Simulation summary

crystal; symmetry; system; functional; remark; theoretical E_gap [eV]; expt.
InGa3PSb2As; Pmm2; -1% uniaxial strain along [001]; r2SCAN+D3(BJ)-ATM; -; 0.2; -
RuNi3Ge2; #99; -; HSE06; -; 0.0; -
MnCo; #51; (001)-plane biaxial strain: +1%, cell clamped out of plane; HSEsol; -; 0.0; -
HfPd2P2; #164; -; HSE06; -; 0.0; -
MgPt2Zn3; #65; -; HSEsol; -; 0.0; -
Nb2O2I3Br; P1; -; r2SCAN+D3(BJ)-ATM; -; 1.0; -
In2Si2S3O3; #1; +2% [001] uniaxial strain; B3PW91; -; 3.1; -
PbCd2SeS2; #8; -; HSE06; -; 2.6; -
CdAl2S4; R-3m; -; DD-r2SCANH; -; 3.1; CdAl2S4 (I-4): band gap 3.82 eV (single crystal, 295 K, transmittance and reflectance)
ZnHfN2; #156; +1.5% [0001] uniaxial strain; evGW0@r2SCAN; -; 3.3; -
Ga3AlPAs3; #25; uniaxial strain ∥ [010]: +1.5%, transverse dimensions constant; r2SCAN+D3(BJ); -; 1.3; -
Sn2ZrS3Se3; #156; pressurized to 2 GPa; optPBE-vdW; -; 0.5; -
ZrAgPdAu; #47; keeping the ZrRhPdAu lattice; r2SCAN+SOC; -; 0.0; -
Na2TeO4; #139; -; HSE06; doubtful: two programs disagree under PBEsol; 3.1; -
kawazulite (Bi2Te2Se); -; -3% [1-100] uniaxial strain; PBE0; -; 1.3; unstrained Bi2Te2Se (kawazulite, rhombohedral tetradymite-type, R-3m): band gap 0.3 eV (single crystal, 295 K, infrared reflectance with Kramers-Kronig analysis)
GaAl5As6; #156; -; TASK; -; 2.3; -
AuAsSe4; #2; -; PBE0-1/3; -; 2.7; -
CuGaS2; #9; -; TPSSh; -; 1.7; CuGaS2 (chalcopyrite, I-42d): band gap 2.4 eV (300 K)
Hf2PdSi2; Immm; at 3 GPa; HSEsol; -; 0.0; -
Mo2ZrN; #65; keeping the Hf2ZrN lattice; LDA; -; 0.0; -
V4Au2CN; #164; -; HSE06; -; 0.0; -
Ga2Te5; #87; -1.2% [001] uniaxial strain; HSE06; -; 1.7; Ga2Te5 (I4/m): smallest direct gap 1.36 eV (film, optical absorption corrected for scattering)
V3Al; Pm-3n; -; rSCAN; -; 0.0; band gap 0 eV (A15, a metal, no gap)
Al3Zr; P4/mmm; on the lattice of Mg3Zr; r2SCAN+rVV10; -; 0.0; unstrained Al3Zr (tetragonal, I4/mmm): band gap 0 eV (a metal, no gap)
HfSnSSe3; #8; -; r2SCAN+SOC; -; 0.8; -
YVSe4; #88; -; r2SCAN-L; -; 0.3; -
MgZnSSe; #115; biaxially strained by +2% in the (001) plane; r2SCAN0; -; 4.1; -
Cs2ZnH4; #139; -; OFR2; -; 1.8; -
Ba2CoIr3As4; #21; -; HSE06; -; 0.0; -
Al2AsSb; #31; -; r2SCAN; -; 1.1; -
CaAgInSi2; I-4m2; -; HISS; -; 0.0; -
Al2NP; #31; -; r2SCAN0; -; 2.0; -